orthorhombic GdAlO3
functional: r2SCANh
incompressibility: 207 GPa
lab value: bulk modulus = 203 GPa (perovskite, adiabatic aggregate value)

dwornikite (NiSO4·H2O)
functional: r2SCAN, Reuss's bound, as under hydrostatic pressure
incompressibility: 65 GPa
lab value: bulk modulus = 60 GPa (monoclinic kieserite type (alpha), high-pressure crystallography)

brucite Mg(OH)2 (space group P-3m1)
functional: GGA-PBEsol
incompressibility: 56 GPa
lab value: bulk modulus = 41.5 GPa (brucite, 298 K)

β-Ga2O3 (space group No. 12)
functional: r²SCAN
incompressibility: 182 GPa
lab value: bulk modulus = 182.6 GPa (single crystal, resonant ultrasound spectroscopy)

monoclinic Cu2GeS3 (space group No. 9)
functional: PBE+D3
incompressibility: 82 GPa

rhombohedral BiFeO3 (space group R3c)
functional: optB86b-vdW, Reuss's bound, as under hydrostatic pressure
incompressibility: 109 GPa
lab value: bulk modulus = 100 GPa (powder, synchrotron XRD in a diamond anvil cell at room temperature)

colquiriite LiCaAlF6
functional: DFT-LDA
incompressibility: 82 GPa

wolframite-type MgWO4 (space group No. 13)
functional: r2SCAN+D4
incompressibility: 153 GPa
lab value: bulk modulus = 160 GPa (wolframite, powder, high-pressure x-ray diffraction)